At the DFT-LDA level, a (100) slab of tetragonal hafnium titanate (HfTiO<sub>4</sub>) (I-4m2, tetragonal) (5.8-Å-thick slab) shows a surface energy per unit area of 1.04 J m-2.
At the PBE+D3(BJ) level, ZrMoS4 (Pmma) shows a lattice parameter along the a axis of 11.82 Å, a lattice parameter b of 3.312 Å and a c lattice constant of 5.860 Å.
According to optB86b-vdW, a B dopant on a C site (next to 6 Hf) in rhombohedral Hf<sub>3</sub>TaC<sub>4</sub> (R-3m, rhombohedral) (sublattice concentration 1/16) has a density of electronic states g(E) within roughly 0.4 eV on either side of the Fermi level of 0.222 states/eV per atom.
At the DFT (PBE) level, a neutral Sb vacancy (next to 4 Ga) in Ga2AlPSb2 (P3m1) (24-atom cell) shows a density of electronic states g(E) within roughly 0.4 eV on either side of the Fermi level of 0.161 states/eV per atom.
According to PBE+D3(BJ), a P dopant on a Se site (site 3 of 4) in trigonal W<sub>3</sub>MoSe<sub>4</sub>Te<sub>4</sub> (P3m1, trigonal) (sublattice concentration 1/12) has a substitutional energy of 0.91 eV.
At the EAM (force field) level, hcp Al (P63/mmc) shows a volume of 17.0 Å³/atom. Experiment gives Al (Fm-3m) a volume of 16.60 Å³/atom (diffraction).
At the DFT (PBE) level, an α-quartz germanium oxide(0001) slab (7.7-Å-thick slab) shows a surface energy per unit area of 0.78 J m-2.
At the PET-OMAD-S (machine-learned potential) level, a neutral Ti-on-Zr antisite defect in trigonal HfZrTiN<sub>3</sub> (P3m1, trigonal) (referenced to the elemental phases, 24 atoms per supercell, biaxial ε<sub>∥</sub> = +1.5% in (0001)) shows an E<sub>form</sub> of 0.34 eV.